## Pd₉GaSn₂ intermetallic (I4mm), neutral Sn-site vacancy (site 2 of 2), 24-atom cell
r2SCAN+SOC results
density of electronic states g(E) within roughly 0.4 eV on either side of the Fermi level: 0.652 states/eV per atom

## Pt4AuCu (P4/mmm), neutral Au vacancy, 24-atom cell, from the pure elements
PBEsol results
formation enthalpy: 1.03 eV

## rhodium silicide (RhSi₂) (C2/m), Au replacing Rh (site 2 of 2), 1 in 12
PBEsol results
length of lattice vector a: 5.607 Å
lattice parameter b: 11.07 Å
lattice constant c: 5.610 Å
mean dopant-site bond length (CN = 9): 2.609 Å
ΔV_atom/V_atom: 1.272 %

## bismuth arsenide (Bi₄As₃) (R-3m), Pb replacing Bi (3-fold site), 1 in 16
r2SCAN results
substitution energy: -0.36 eV

## rocksalt TiC, La replacing Ti, 1 in 16
r2SCAN results
remark: doubtful
substitution energy: 6.98 eV

## Ca₂YGa₆ intermetallic (P6/mmm)
LDA results
lowest q = 0 optical phonon frequency ν_opt (minus sign if imaginary): 38.58 cm-1

## lanthanum scandium indium oxide (La₂ScInO₆) (P2₁/c), (010) surface plane, 5.7 Å film
HSE06 results
calculated min. direct gap: 4.253 eV

## SrMg₉Y₂ intermetallic (R-3m)
r2SCAN+SOC results
density of electronic states g(E) within roughly 0.4 eV on either side of the Fermi level: 0.758 states/eV per atom

## Rb₂Li₂SeTe (P4mm)
PBEsol results
arithmetic mean of the Voigt and Reuss shear moduli: 12.75 GPa
Hill-averaged Young's modulus: 31.99 GPa
single-crystal elastic constant C11: 42.44 GPa
single-crystal elastic constant C12: 9.43 GPa
single-crystal elastic constant C13: 14.73 GPa
single-crystal elastic constant C33: 33.13 GPa

## InGaSe2 (C2/m), sheet, 1 layer
MACE-MPA-0+D3(BJ) (machine-learned potential) results
cleaving energy: 0.29 J m-2

## α-TeO₂ (P4₁2₁2), Bi replacing Te, 1 in 8
r2SCAN results
M_tot per cell: 1 Bohr magnetons
maximum spin magnetic moment on a single atom: 0.070 Bohr magnetons

## rutile TiO₂ (P4₂/mnm), (110) surface plane, 6.5 Å film
HSE06 results
ionization potential (IP): 8.50 eV
lab value: ionisation energy = 8.2 eV ((110) face)